HfZr$_4$Zn (P4/mmm, tetragonal) (+1.5% biaxial strain in the (100) plane) was studied in PET-OMat-S (machine-learned potential), where its volume equals 22.0 Å³ per atom.
Within LAK, SrCa3Po4 (Pm-3m) is found to have a calculated bandgap of 1.89 eV.
Within MEAM (force field), Pt$_5$Cu (Amm2, orthorhombic) is found to have a θ$_D$ from elastic constants of 250.5 K.
Within r²SCAN+D3(BJ), C$_6$H$_6$In$_2$F$_2$Se$_4$ (P$\bar{1}$, triclinic) (at 1 GPa) is found to have a calculated lowest direct bandgap of 3.101 eV.
CsPbI$_3$ (caesium lead iodide) (Cmcm, orthorhombic) was studied in DFT-r2SCAN, where its bulk modulus B equals 15 GPa. Experiment gives CsPbI3 (Pnma) a bulk modulus of 14 GPa (powder, synchrotron XRD in a diamond anvil cell).
Within DFT-PBEsol, Ag$_3$Sn$_2$Sb (P4/mmm, tetragonal) (on the lattice of Cu3Sn2Sb) (remark: doubtful) is found to have a D(E) averaged from about 0.2 eV below to about 0.2 eV above E$_F$ of 0.340 states/eV per atom.
AgScF4 (P4/mmm) was studied in PET-MAD-S 1.6+D3(BJ) (machine-learned potential), where its bulk modulus B equals 106 GPa.
Ga2F3 (C2/m) (at 16 GPa) was studied in DFT-HSE06, where its distance from F to its farthest first-shell neighbor equals 2.291 Å and its change in cell volume equals -19.81 %.
Within DFT-r2SCAN, RbTmO2 (R-3m) is found to have a volume of 16.7 Å³ per atom. As measured, it has a volume of 16.57 Å³/atom (diffraction).
Within BEEF-vdW, SrPdO3 (P63/mmc) is found to have a lowest zone-center optical phonon frequency (negative if imaginary) of -67.94 1/cm.
Pb$_3$HgSSe$_3$ (Pm, monoclinic) (on the lattice of Cd3HgSSe3) was studied in DFT-HSE06, where its photon energy at which the absorption coefficient reaches 10 μm⁻¹ equals 1.983 eV, its optical reflectance for 589 nm light equals 36.77 %, its index of refraction n for 589 nm light equals 3.967, its extinction coefficient at 589 nm equals 0.650, its index of refraction n for 193 nm light equals 1.449 and its extinction coefficient at 193 nm equals 2.236.
Mo$_2$CoGe (F$\bar{4}$3m, cubic) was studied in DFT-PBEsol, where its D(E) averaged from about 0.2 eV below to about 0.2 eV above E$_F$ equals 0.761 states/eV per atom, its ⟨v$_F$⟩ equals 2.697 10⁵ m/s, its spin polarization near the Fermi level equals 56.72 % and its largest local spin magnetic moment μ$_{spin}$ equals 0.714 Bohr magnetons.
Within DFT-r2SCAN, GaAl6P7 (R3m) is found to have a mass per unit volume of 2.601 g cm⁻³, an average nearest-neighbor distance ⟨d$_{NN}$⟩ of 2.367 Å, a cell length a of 3.868 Å, a c-axis lattice parameter of 66.31 Å and an average nearest-neighbor distance at the 4-coordinate Ga site of 2.368 Å.
Within SCAN+rVV10, YNaGe$_2$S$_4$ (P2/m, monoclinic) is found to have a formation enthalpy of -1.15 eV per atom.
Ag3P11 (Cm) (-3% biaxial strain in the (001) plane) was studied in PET-OMat-S (machine-learned potential), where its volume equals 20.2 Å³ per atom. In the lab, unstrained Ag3P11 (Cm) shows a volume of 20.31 Å³/atom (diffraction).
CaAu$_4$Sn (F$\bar{4}$3m, cubic) was studied in revTPSS, where its volume equals 20.2 Å³ per atom.
KFeAlH$_6$ (P312, trigonal) (on the lattice of KOsAlH6) was studied in DFT-HSE06, where its calculated lowest direct bandgap equals 3.481 eV.
LaMnSiN (P4/nmm, tetragonal) (-2.4% uniaxial strain along [001]) was studied in DFT-r2SCAN, where its D(E) averaged from about 0.2 eV below to about 0.2 eV above E$_F$ equals 0.563 states/eV per atom, its spin polarization near the Fermi level equals -38.00 % and its largest local spin magnetic moment μ$_{spin}$ equals 2.468 Bohr magnetons.
Within PBEsol+DMFT, Sc2TiZnN (P4/mmm) (-4.5% uniaxial strain along [001], other dimensions held) is found to have a long-time d-shell moment in the paramagnet (maximum over sites) of 0.234 Bohr magnetons, a largest instantaneous d-electron local moment of 1.606 Bohr magnetons and a quasi-particle mass in units of the bare band mass of 1.147.
Na2SiS3 (Cmc21) was studied in DD-r²SCANH, where its calculated lowest direct bandgap equals 5.430 eV.
VTl$_2$F$_4$ (I4/mmm, tetragonal) (-3% biaxial strain in the (110) plane, other dimensions held) was studied in PBEsol+DMFT, where its long-time d-shell moment in the paramagnet (maximum over sites) equals 2.956 Bohr magnetons and its largest instantaneous d-electron local moment equals 2.998 Bohr magnetons.
Mn$_2$SiGe (P2$_1$, monoclinic) was studied in DFT-PBEsol, where its lowest zone-center optical phonon frequency (negative if imaginary) equals 154.6 1/cm.
Within DFT-PBEsol, alpha-UCdO$_4$ (+4.5% biaxial strain in the (0001) plane) (remark: without LO-TO splitting) is found to have a highest phonon wavenumber at q = 0 (without LO–TO splitting) of 667 1/cm.
NiCu$_4$Al$_5$ (P3m1, trigonal) was studied in PET-OMat-S (machine-learned potential), where its lowest zone-center optical phonon frequency (negative if imaginary) equals 34.67 1/cm.
Ta$_6$Te (C2/c, monoclinic) was studied in HISS, where its volume equals 19.4 Å³ per atom.
Within DFT-PBEsol, L21 TaCo$_2$Al is found to have a cell length a of 5.887 Å, a mass per unit volume of 10.61 g cm⁻³ and an average nearest-neighbor distance ⟨d$_{NN}$⟩ of 2.549 Å. Measurements on it find a = 5.927 Å (L2_1 (Heusler)).
GaBNSb (Cmm2, orthorhombic) was studied in HSE06+D3(BJ), where its calculated bandgap equals 0.00 eV.
Within PBEsol+DMFT, AgCu$_2$MnSe$_4$ (Aem2, orthorhombic) is found to have a long-time d-shell moment in the paramagnet (maximum over sites) of 3.668 Bohr magnetons and a largest instantaneous d-electron local moment of 3.864 Bohr magnetons.
Pt$_{10}$SnPb (Pmmm, orthorhombic) was studied in DFT-r2SCAN, where its cell length a equals 3.977 Å, its b lattice parameter equals 4.069 Å, its c-axis lattice parameter equals 12.04 Å, its mass per unit volume equals 19.40 g cm⁻³ and its average nearest-neighbor distance ⟨d$_{NN}$⟩ equals 2.803 Å.
Within SevenNet-l3i5 (machine-learned potential), BaNiPb$_3$ (I4mm, tetragonal) is found to have a formation enthalpy of -0.29 eV per atom.
MnRh$_5$ (Cmmm, orthorhombic) was studied in DFT-r2SCAN, where its formation enthalpy equals -0.15 eV per atom.
Within DFT-PBEsol, AlPb$_2$TaO$_6$ (Fm$\bar{3}$m, cubic) is found to have a calculated bandgap of 2.62 eV.